Q: What does DFT-HSE06 give for sulfur substituting for chlorine in potassium hexachloropalladate (space group #225) (4.17% S substitution)?
A: The theoretical energy gap between occupied and unoccupied states is 1.190 eV, the net spin magnetization integrated over the cell is 1 Bohr magnetons and the maximum local spin moment is 0.542 Bohr magnetons.

Q: What does DFT-PBE give for germanium substituting for phosphorus (8-fold site) in AlLiK₈P₄ (space group #12) (25% Ge substitution)?
A: The theoretical energy gap between occupied and unoccupied states is 0.000 eV.

Q: What does revPBE+D3(BJ) give for phosphorus substituting for selenium in ordered GaTe₀.₅Se₀.₅ (space group #186) (1 in every 8 substituted) (remark: doubtful: the moment doesn't fit the electron count, so bands are partly filled on this k-mesh)?
A: The theoretical energy gap between occupied and unoccupied states is 0.000 eV.

Task: estimate the DFT-r2SCAN result for Li substituting for Mg in T2-MgAl2C2 (space group P-3m1) (1 in 9).
Answer: theoretical energy gap between occupied and unoccupied states 0.000 eV

Task: estimate the optB88-vdW result for sulfur substituting for arsenic (4-fold site) in Ga₄In₂N₃As₃ (space group #8) (11.1% S substitution).
Answer: theoretical energy gap between occupied and unoccupied states 0.000 eV

Task: estimate the DFT-HSE06 result for Al₃Ga₃PSb₅ (space group #156).
Answer: theoretical energy gap between occupied and unoccupied states 0.085 eV

Q: What does DFT-PBE give for SnBeAs₂ (space group #160)?
A: The theoretical energy gap between occupied and unoccupied states is 0.036 eV.

Task: estimate the DFT-PBEsol result for a neutral F interstitial in CoV2O6 (space group C2/m) (27-atom cell).
Answer: theoretical energy gap between occupied and unoccupied states 0.000 eV

Q: What does DFT-PBE give for vanadium substituting for silicon (site 3 of 4) in ordered Sn₀.₁₈₇₅Si₀.₃₁₂₅Ge₀.₅ (space group #25) (1 in every 10 substituted) (remark: doubtful: the moment doesn't fit the electron count, so bands are partly filled on this k-mesh)?
A: The theoretical energy gap between occupied and unoccupied states is 0.000 eV.

Task: estimate the DFT-HSE06 result for niobium substituting for tantalum in tantalum diarsenide (space group #12) (16.7% Nb substitution).
Answer: theoretical energy gap between occupied and unoccupied states 0.000 eV

Task: estimate the DFT-PBEsol result for the neutral cadmium vacancy (site 2 of 3) in ordered Cd₀.₅Zn₀.₅O (space group #156) (36-atom supercell) (remark: doubtful: the moment doesn't fit the electron count, so bands are partly filled on this k-mesh).
Answer: theoretical energy gap between occupied and unoccupied states 0.000 eV

Task: estimate the DFT-PBE result for SnGeSb₂Te₅ (space group #8).
Answer: theoretical energy gap between occupied and unoccupied states 0.000 eV

Q: What does DFT-HSE06 give for platinum substituting for indium in ordered In₀.₅Al₀.₅O (space group #194) (1 in every 8 substituted)?
A: The theoretical energy gap between occupied and unoccupied states is 0.000 eV, the net spin magnetization integrated over the cell is 1 Bohr magnetons and the maximum local spin moment is 0.139 Bohr magnetons.

Task: estimate the DFT-HSE06 result for cobalt blue (CoAl₂O₄).
Answer: theoretical energy gap between occupied and unoccupied states 5.123 eV and maximum local spin moment 2.683 Bohr magnetons
As measured, it has an ordered moment of 2.4 μB (spinel, powder, for Co, 1.6 K, zero-field 59Co NMR with measured hyperfine coupling).

Task: estimate the PBE+D3(BJ) result for a neutral S vacancy (site 1 of 3) in Ti2ZrS6 (space group P-3m1) (36-atom cell) (remark: doubtful: the moment doesn't fit the electron count, so bands are partly filled on this k-mesh).
Answer: theoretical energy gap between occupied and unoccupied states 0.000 eV

Task: estimate the PBE+D3 result for gallium substituting for mercury in ordered Hg₀.₅Zn₀.₅Se (space group #160) (-1% biaxial strain in the (0001) plane (cubic {111}), 14.3% Ga substitution).
Answer: theoretical energy gap between occupied and unoccupied states 0.000 eV

Task: estimate the DFT-PBEsol result for Si substituting for P (next to 4 Al) in InGaAl2P4 (space group P3m1) (25% Si).
Answer: theoretical energy gap between occupied and unoccupied states 0.000 eV

Task: estimate the PBEsol0 result for antimony substituting for sulfur (next to 4 Cd) in Cd₂MgS₃ (space group #119) (1 in every 15 substituted).
Answer: theoretical energy gap between occupied and unoccupied states 1.409 eV, net spin magnetization integrated over the cell 1 Bohr magnetons and maximum local spin moment 0.268 Bohr magnetons

Q: What does DFT-PBE give for antimony substituting for sulfur in germanium(II) sulfide (space group #160) (-3% equibiaxial strain parallel to (0001), Sb doping level 25%)?
A: The theoretical energy gap between occupied and unoccupied states is 0.000 eV.

Task: estimate the DFT-PBEsol result for Cr substituting for Ni in NiTe2 (space group Pa-3) (1 in 8) (remark: doubtful: the moment doesn't fit the electron count, so bands are partly filled on this k-mesh).
Answer: theoretical energy gap between occupied and unoccupied states 0.000 eV

Task: estimate the DFT-HSE06 result for arsenic substituting for selenium (site 2 of 6) in Cd₂MgSe₃ (space group #156) (1 in every 18 substituted).
Answer: theoretical energy gap between occupied and unoccupied states 0.000 eV

Task: estimate the r2SCAN+D3(BJ) result for hafnium substituting for scandium in AgScP₂S₆ (space group #163) (1 in every 4 substituted).
Answer: theoretical energy gap between occupied and unoccupied states 0.000 eV

Task: estimate the DFT-PBEsol result for the neutral germanium vacancy (site 1 of 2) in SnGeSiN₄ (space group #6) (28-atom supercell).
Answer: theoretical energy gap between occupied and unoccupied states 0.000 eV

Task: estimate the DFT-PBEsol result for the neutral phosphorus vacancy (next to 4 Al) in ordered In₀.₅Al₀.₅P (space group #115) (32-atom supercell).
Answer: theoretical energy gap between occupied and unoccupied states 0.000 eV

Q: What does DFT-PBE give for neutral antisite gallium on the phosphorus sublattice (site 2 of 2) in ordered GaP₀.₄As₀.₆ (space group #8) (30-atom supercell)?
A: The theoretical energy gap between occupied and unoccupied states is 0.000 eV.

Task: estimate the MS2 result for FeSi-type cobalt monogermanide.
Answer: theoretical energy gap between occupied and unoccupied states 0.000 eV

Task: estimate the DFT-PBEsol result for Hg₃Cd₃STe₅ (space group #8).
Answer: theoretical energy gap between occupied and unoccupied states 0.016 eV

Task: estimate the rev-vdW-DF2 result for carbon substituting for arsenic in marcasite-type OsAs₂ (1 in every 16 substituted).
Answer: theoretical energy gap between occupied and unoccupied states 0.000 eV

Task: estimate the HSE06+D3(BJ) result for a neutral Br vacancy in Mg2AsBr (space group R3m) (28-atom cell).
Answer: theoretical energy gap between occupied and unoccupied states 0.298 eV, net spin magnetization integrated over the cell 0.999 Bohr magnetons and maximum local spin moment 0.031 Bohr magnetons

Task: estimate the PBE0@PBE result for oxygen substituting for fluorine in H₄AsF (space group #186) (1 in every 6 substituted).
Answer: theoretical energy gap between occupied and unoccupied states 3.566 eV, net spin magnetization integrated over the cell 1 Bohr magnetons and maximum local spin moment 0.342 Bohr magnetons

Q: What does HSEsol give for substitutional oxygen (site 2 of 2) in carbon (space group #166) (1 in every 64 substituted)?
A: The theoretical energy gap between occupied and unoccupied states is 0.180 eV.

Task: estimate the DFT-PBEsol result for Hg₁₁AgCd₃Te₁₅ (space group #5).
Answer: theoretical energy gap between occupied and unoccupied states 0.000 eV